* monoclinic VNbMo$_{2}$ (P2/m, No. 10), lattice parameters set to TaNbMo$_{2}$ values: DFT (LDA) electronic density of states near the Fermi level (within about 0.2 eV) 0.780 states/eV per atom, mean Fermi velocity ⟨v$_{F}$⟩ 4.967 10⁵ m/s
* α-CdSO4 (Pmn21): DFT (r2SCAN) average volume per atom 12 Å³ per atom; vs measured: volume 12.12 Å³/atom (diffraction)
* PtP2 (P-3m1): r²SCAN+rVV10 average volume per atom 15 Å³ per atom; vs measured: PtP2 (Pa-3): volume 15.40 Å³/atom (diffraction)
* tetragonal BaSrW$_{2}$O$_{6}$ (P4/mmm, No. 123): DFT (PBEsol) ρ 8.914 g/cm3, mean NN distance 2.159 Å, a 4.000 Å, unit-cell edge length c 8.019 Å, ⟨d$_{NN}$⟩ (W site, 6-fold coordination) 2.002 Å
* trigonal WMoN$_{2}$ (P$\bar{3}$m1, No. 164), biaxial ε$_{∥}$ = +0.8%, (0001) plane: DFT (PBEsol) average volume per atom 10 Å³ per atom
* In4S3Se3 (R32): PET-MAD-S 1.6 (machine-learned potential) (remark: without LO-TO splitting) highest Γ-point phonon frequency 292 1/cm
* LaYSc2O6 (P3m1): DFT (PBEsol) harmonic mean of the directional hole effective masses 1.233 m_0
* monoclinic MoV$_{3}$Se$_{8}$ (C2/m, No. 12), biaxial ε$_{∥}$ = -0.8%, (001) plane: DFT (PBEsol) average volume per atom 18 Å³ per atom
* tetragonal vanadium(V) oxide (I4/mmm, No. 139): DFT (LDA) (remark: doubtful: it includes the strain energy of another functional's geometry) formation energy per atom -2.4 eV per atom; vs measured: V2O5 (Pmmn): formation enthalpy -1600 kJ/mol (298 K)
* VSn$_{2}$S$_{6}$, sheet, in-plane ε$_{xx}$ = ε$_{yy}$ = -1%: DFT (PBEsol) work function 6.0 eV
* monoclinic In$_{2}$Ga$_{8}$As$_{5}$Sb$_{5}$ (Cm, No. 8): DFT (PBE) (remark: doubtful: it includes the strain energy of another functional's geometry) formation energy per atom -0.2 eV per atom
* hexagonal SbTe (P6$_{3}$/mmc, No. 194), initialized in the NiAs-type phase: DFT (r2SCAN) (remark: doubtful: it includes the strain energy of another functional's geometry) formation energy per atom 0.1 eV per atom
* orthorhombic bismuth tantalate (Cmc2$_{1}$, No. 36): HSE06@PBE theoretical minimum direct band gap 4.674 eV; vs measured: BiTaO4 (P-1): band gap 2.77 eV (powder, UV-visible diffuse reflectance)
* hexagonal BaAlGa (P$\bar{6}$m2, No. 187): DFT (PBEsol) bulk modulus K 40 GPa
* hexagonal Hf$_{5}$ZrN$_{6}$ (P$\bar{6}$m2, No. 187), biaxial ε$_{∥}$ = -1%, (0001) plane: DFT (r2SCAN) ε$_{zz}$ (z normal to the (0001) plane) 0.427 %
* trigonal Sr$_{3}$GeS (P3m1, No. 156), biaxial ε$_{∥}$ = +1%, (0001) plane: DFT (PBEsol) a 4.899 Å, unit-cell edge length c 8.330 Å, ρ 3.526 g/cm3, mean NN distance 3.037 Å, shortest S–neighbor distance in the first coordination shell 2.991 Å, distance from S to its farthest first-shell neighbor 3.049 Å
* PbCo2CO (Fmmm): DFT (PBEsol) (remark: doubtful: it includes the strain energy of another functional's geometry) formation energy per atom 0.1 eV per atom
* anatase titania, biaxial ε$_{∥}$ = +1%, (001) plane: DFT (PBEsol) strain-induced change in total energy 1.910 meV per atom, mean in-plane stress (negative in compression) 2.894 GPa
* tetragonal Sr$_{2}$ZrTiO$_{6}$ (I4/m, No. 87), pressure: 3 GPa: DFT (PBEsol) volume change -1.722 %
* WMoSe4, sheet: DFT (PBE) ionization energy 5.0 eV
* trigonal In$_{2}$GaAsSb$_{2}$ (P3m1, No. 156): DFT (PBE) (remark: doubtful: the k-mesh, or the interpolation on it, may be too coarse) polycrystalline longitudinal sound velocity 3.496 km s⁻¹, transverse wave speed c$_{T}$ in a polycrystalline solid 1.795 km s⁻¹, Θ$_{D}$ (elastic) 188.4 K
* cubic lutetium dihydride, biaxial ε$_{∥}$ = -1%, (111) plane: DFT (r2SCAN) (remark: without LO-TO splitting) highest Γ-point phonon frequency 1248 1/cm; vs measured: unstrained LuH2 (Fm-3m): highest zone-centre phonon 1200 cm⁻¹ (powder, Raman spectroscopy)
* monoclinic HfSiN$_{2}$O (Cc, No. 9): MACE-MPA-0+D3(BJ) (machine-learned potential) min. optical phonon freq. at Γ (imag. as negative) 113.2 1/cm
* hexagonal Co$_{5}$Cu (P$\bar{6}$m2, No. 187): MEAM (force field) (remark: without LO-TO splitting) highest Γ-point phonon frequency 267 1/cm
* tetragonal Fe$_{6}$PtNi (P4/mmm, No. 123), -0.75% uniaxial strain parallel to [110]: PET-OMat-S (machine-learned potential) (remark: doubtful: it relaxed to a cell whose proportions differ from the given one's by over 8%) average volume per atom 12 Å³ per atom
* cubic manganese dioxide (Fd$\bar{3}$m, No. 227): DFT (PBE) formation energy per atom -1.6 eV per atom; vs measured: MnO2 (Braunstein): formation enthalpy -520 kJ/mol, or -1.8 eV/atom (298 K)
* monoclinic Pb$_{2}$TeSeO$_{6}$ (Pm, No. 6): DFT (PBEsol) a 4.421 Å, length of lattice vector b 5.673 Å, unit-cell edge length c 6.688 Å, ρ 7.352 g/cm3, mean NN distance 1.944 Å, β angle of the conventional unit cell 105.1 degrees
* orthorhombic AuInF$_{4}$ (Cmmm, No. 65): MACE-MPA-0+D3(BJ) (machine-learned potential) average volume per atom 18 Å³ per atom
* orthorhombic TiGeSi (F222, No. 22), +3% uniaxial strain parallel to [100]: DFT (PBEsol) distance from Si to its farthest first-shell neighbor 2.881 Å, ⟨ε$_{⊥}$⟩ -0.422 %
* NiCu3 (Cmmm), +2.4% biaxial strain in the (100) plane: PET-OMat-S (machine-learned potential) average volume per atom 12 Å³ per atom
* B3 lithium chloride: PBE+D3 average high-frequency dielectric constant 2.448, direction-averaged n(0) 1.565, birefringence Δn (n$_{e}$ − n$_{o}$) 0.000; vs measured: LiCl (NaCl type, Fm-3m): refractive index 1.662 (at 589 nm, 291 K); LiCl (phase not stated): electronic permittivity 2.78 (4 K)
* trigonal CdZn$_{5}$S$_{5}$Se (P3m1, No. 156), biaxial ε$_{∥}$ = -0.8%, (10$\bar{1}$0) plane: Stillinger-Weber (force field) strain-induced change in total energy 1.121 meV per atom, mean in-plane stress (negative in compression) -1.090 GPa